DFT results

Formula & Symmetry & System & Functional & Remark & Result & lab value \\
\hline
Ag2PdO2 & Immm & - & HSE06+D3 & - & calculated direct gap Eg^dir 2.33 eV & - \\
cubic Laves phase LaRh2 & - & - & HSE06 hybrid DFT & - & enthalpy of formation -0.80 eV per atom & - \\
ZnAs & Pbca & - & AM05 & - & cell parameter a 5.634 angstrom; length of lattice vector b 7.207 angstrom; lattice constant c 7.517 angstrom & a = 5.679, b = 7.277, c = 7.559 Å (powder, X-ray diffraction, on the paper's own axes) \\
SiB6 & Pm-3m & - & DFT-LDA & - & enthalpy of formation 0.48 eV per atom & SiB6 (phase not stated): formation enthalpy = -122 kJ/mol \\
calcium metatantalate & Pnma & - & r2SCAN meta-GGA & - & static dielectric constant ε0 40.1 & CaTa2O6 (phase not stated): static permittivity = 21.2 (ceramic, microwave frequency) \\
fluorite-type lead(II) fluoride & - & - & optB88-vdW & - & atomic volume 17.6 Å3/atom & volume = 18.02 Å³/atom (diffraction) \\
InPS4 & I-4 & - & rVV10 & - & enthalpy of formation -0.38 eV per atom & - \\
CoTiO3 & R-3 & - & PBE0 & - & spin contribution to the Co magnetic moment 2.60 Bohr magnetons & ordered moment = 3.08 μB (ilmenite, for Co, 1.5 K, neutron powder diffraction) \\
tetragonal triuranium silicide & - & - & r²SCANh & - & enthalpy of formation -0.31 eV per atom & formation enthalpy = -0.271 eV per atom (at 298 K, by calorimetry) \\
α-As2Te3 & C2/m & - & PBE+D3, Reuss's bound, as under hydrostatic pressure & - & B0 33 GPa & bulk modulus = 24 GPa (powder, high-pressure X-ray diffraction) \\
cubic perovskite rubidium manganese trifluoride & - & - & HSE06 hybrid DFT & - & calculated direct gap Eg^dir 5.57 eV & - \\
NaCl-type barium selenide & - & - & r²SCAN+D4 & - & highest phonon frequency as q → 0 including the nonanalytic term 173 cm^-1; wavenumber of the LO mode at the zone centre 173 cm^-1 & zone-centre LO phonon = 156 cm⁻¹ \\
tetragonal CsAuBr3 perovskite & I4/mmm & - & revPBE & - & atomic volume 43.0 Å3/atom & - \\
Zn3In2S6 & P3m1 & - & optB86b-vdW & - & atomic volume 21.6 Å3/atom & volume = 22.29 Å³/atom (diffraction) \\
orthoferrite SmFeO3 & - & lattice parameters and atomic positions from r2SCAN+U & HSE06 hybrid DFT & 4f levels left out & calculated VBM–CBM gap 3.63 eV & optical gap = 2.06 eV \\
Tb3Fe5O12 & Ia-3d & - & B3LYP & 4f moments left out & spin contribution to the Fe magnetic moment 3.96 Bohr magnetons & - \\
distorted inverse spinel lithium copper vanadate & - & - & DFT (PBE) & - & enthalpy of formation -1.82 eV per atom & - \\
CeSn3 & Pm-3m & - & r²SCANh & in its own antiferromagnetic order & net magnetic moment μ 0.00 μ_B/atom & - \\
chromium(II) orthosilicate & Fddd & - & PBE0 & - & cell parameter a 5.666 angstrom; length of lattice vector b 9.862 angstrom; lattice constant c 11.149 angstrom & a = 5.701, b = 9.585, c = 11.165 Å (diffraction, on the paper's own axes) \\
B1 rubidium hydride & - & - & BLYP & - & cell parameter a 6.140 angstrom & a = 6.052 Å (rock-salt) \\
chalcopyrite copper iron sulfide & - & - & optB86b-vdW & - & spin contribution to the Fe magnetic moment 2.87 Bohr magnetons & ordered moment = 3.85 μB (for Fe) \\
cesium silver indium chloride double perovskite & Fm-3m & - & rVV10 & - & cell parameter a 10.540 angstrom & a = 10.481 Å (cubic double perovskite (elpasolite), powder XRD) \\
beta-strontium cyanamide & R-3m & - & HSE06 hybrid DFT & - & cell parameter a 3.983 angstrom; lattice constant c 15.060 angstrom & a = 3.973, c = 15.028 Å (293 K, diffraction) \\
rutile stannic oxide & P4_2/mnm & geometry: r2SCAN & HSE06 hybrid DFT & - & calculated direct gap Eg^dir 2.84 eV & band gap = 3.6 eV (300 K, optical) \\